With DFT (PBE), we obtain for Pt3Zn3Ga2 (space group Pmm2) a density of states within about 0.2 eV of the Fermi level of 0.420 states/eV per atom.
Calculations on MgZn₃Cr₈O₁₆ (space group Cm, monoclinic) with DFT (r2SCAN) yield a largest spin moment on one atom of 2.860 μB.
With DFT (PBE), we obtain for ScFe₆Ge₆ (space group P6/mmm, hexagonal) (spins ferromagnetic) a density of states within about 0.4 eV of the Fermi level of 0.792 states/eV per atom, a spin polarisation near the Fermi level of -21.64 % and a largest spin moment on one atom of 1.893 μB. In experiments on ScFe6Ge6 (P6/mmm), the ordered moment is 1.52 μB (for Fe, 2 K, powder neutron diffraction).
Calculations on ScInN2 (space group C2/m) with DFT (PBE) yield an energy of formation of -0.75 eV/atom.
Calculations on LaGa₃B₄O₁₂ (space group R32, rhombohedral) with SevenNet-l3i5 (machine-learned potential) yield a lowest optical phonon at the zone centre (negative if imaginary) of 31.08 cm⁻¹.
With HSE06@PBE, we obtain for a sheet of TeI (+0.75% biaxial strain in its plane) a calculated band gap of 1.52 eV.
Calculations on GaAlAs2 (space group P3m1) with DFT (PBEsol) yield a volume of 23.0 Å³/atom.
With DFT (PBE), we obtain for PdCo₂Ni (space group P2₁/m, monoclinic) (+2% biaxial strain in the (100) plane) a density of states within about 0.2 eV of the Fermi level of 0.993 states/eV per atom, a spin polarisation near the Fermi level of -69.20 % and a largest spin moment on one atom of 1.803 μB.
Calculations on antimony sulfochloride (space group Pnma, orthorhombic) with PET-MAD-S 1.6+D3(BJ) (machine-learned potential) yield a volume of 25.3 Å³/atom.
Calculations on Li₃Pd (space group I4/mmm, tetragonal) with DFT (PBEsol) yield a bulk modulus of 39 GPa.
Calculations on a sheet of In3GaS4 (-1% biaxial strain in its plane) with PBE+D3 (remark: doubtful) yield an electron affinity of 4.17 eV.
With DFT (r2SCAN), we obtain for SnSi2CGe2 (space group P3m1) a lattice constant a of 3.800 Å, a lattice constant c of 9.338 Å, a density of 4.723 g/cm³, a mean distance to the nearest neighbour of 2.191 Å, a shortest distance from Ge to its first shell of neighbours of 2.350 Å and a longest distance from Ge to its first shell of neighbours of 2.644 Å.
Calculations on Mg₂AsI (space group R3m, rhombohedral) (+3% biaxial strain in the (0001) plane) with PET-OMAD-S (machine-learned potential) yield an energy relative to the unstrained cell of 12.80 meV/atom and a mean in-plane stress, positive in tension of 2.107 GPa.
With MACE-MPA-0 (machine-learned potential), we obtain for W₂GeSi₃ (space group Cm, monoclinic) (-2.4% biaxial strain in the (001) plane) an energy relative to the unstrained cell of 28.26 meV/atom and a mean in-plane stress, positive in tension of -13.87 GPa.
With revTPSS, we obtain for rock salt barium monoxide (at 2 GPa) a volume of 21.2 Å³/atom.
Calculations on Pd₃Bi₂AlI₂ (space group I-4m2, tetragonal) with PBE+D3(BJ) yield a lattice constant a of 3.753 Å, a lattice constant c of 27.86 Å, a density of 8.618 g/cm³, a mean distance to the nearest neighbour of 2.834 Å, a shortest distance from I to its first shell of neighbours of 3.117 Å and a longest distance from I to its first shell of neighbours of 3.117 Å.